First-principles data

triclinic Pb₃SnS₂Se₂ [P1̄, No. 2], substitutional Tl impurity at the Pb site (next to 4 S and 2 Se), 1/12 substitution; hybrid DFT (HSE06); theoretical widest gap near the Fermi level 0.507 eV; theoretical gap between filled and empty levels 0.000 eV
rhombohedral LiLuC₂O₆ [R3̄, No. 148], substitutional Ti impurity at the Lu site, 1/4 substitution; HSE12 (remark: doubtful); theoretical widest gap near the Fermi level 4.069 eV
Cu3NbSe3Te [R3m], neutral Se vacancy, 32-atom cell; hybrid DFT (HSE06); theoretical widest gap near the Fermi level 1.719 eV; theoretical gap between filled and empty levels 1.719 eV
triclinic In₂Ga₂Al₃Sb₇ [P1, No. 1]; hybrid DFT (HSE06); theoretical widest gap near the Fermi level 1.107 eV; theoretical gap between filled and empty levels 1.107 eV
monoclinic Mn₄SnO₈ [C2/m, No. 12]; hybrid DFT (HSE06) (remark: not the ground state); theoretical widest gap near the Fermi level 2.908 eV; theoretical gap between filled and empty levels 2.908 eV; largest spin moment on one atom 3.521 μB
monoclinic zinc(II) sulfide (ZnS) [Cm, No. 8], substitutional Co impurity at the Zn site (site 2 of 5), 1/15 substitution; DD-r2SCANH; theoretical widest gap near the Fermi level 3.794 eV; theoretical gap between filled and empty levels 3.794 eV; net spin moment of the cell 3 μB; largest spin moment on one atom 2.617 μB [experiment: undoped ZnS (cubic, F-43m): band gap 3.8 eV (single crystal)]
orthorhombic ordered GaSe₀.₇₅S₀.₂₅ [Pmn2₁, No. 31]; optB86b-vdW; theoretical widest gap near the Fermi level 1.032 eV; theoretical gap between filled and empty levels 1.032 eV
orthorhombic K₂AgAs [Cmcm, No. 63]; GW (G₀W₀@r2SCAN); theoretical widest gap near the Fermi level 1.866 eV; theoretical gap between filled and empty levels 1.866 eV
InAl2P3 [P3m1]; hybrid DFT (HSE06); theoretical widest gap near the Fermi level 1.952 eV; theoretical gap between filled and empty levels 1.952 eV
wurtz-stannite Cu₂FeSiS₄; HSE03; theoretical widest gap near the Fermi level 1.905 eV; theoretical gap between filled and empty levels 1.905 eV; largest spin moment on one atom 3.477 μB [experiment: ordered moment 2.9 μB (for Fe, 2 K, neutron powder diffraction)]
tetragonal strontium hafnium oxide [I4/mcm, No. 140], substitutional Ir impurity at the Sr site, 1/6 substitution; RS-DDH; theoretical widest gap near the Fermi level 0.712 eV; theoretical gap between filled and empty levels 0.000 eV; net spin moment of the cell 3 μB; largest spin moment on one atom 2.383 μB [experiment: undoped SrHfO3 (cubic perovskite, Pm-3m): band gap 6.1 eV]
CuPN2 [I-42d]; B3PW91; theoretical widest gap near the Fermi level 3.696 eV; theoretical gap between filled and empty levels 3.696 eV
cubic caesium sodium bismuth chloride (Cs₂NaBiCl₆) [Fm3̄m, No. 225]; HISS; theoretical widest gap near the Fermi level 5.102 eV; theoretical gap between filled and empty levels 5.102 eV [experiment: optical gap 3.42 eV (UV-vis absorption)]
monoclinic Sn₂GeSi₃N₈ [C2/m, No. 12]; DD-PBE0; theoretical widest gap near the Fermi level 2.424 eV; theoretical gap between filled and empty levels 2.424 eV
trigonal NaLi₂AcP₂ [P3̄m1, No. 164], neutral vacant Li site, periodic cell with 54 atoms; r2SCAN+rVV10; theoretical widest gap near the Fermi level 1.277 eV; theoretical gap between filled and empty levels 0.000 eV
delafossite YCuO2 [R-3m], Si substituting for O, 1 in 14; DFT (r2SCAN); theoretical widest gap near the Fermi level 1.027 eV; theoretical gap between filled and empty levels 1.027 eV [experiment: undoped YCuO2 (phase not stated): optical gap 3.5 eV]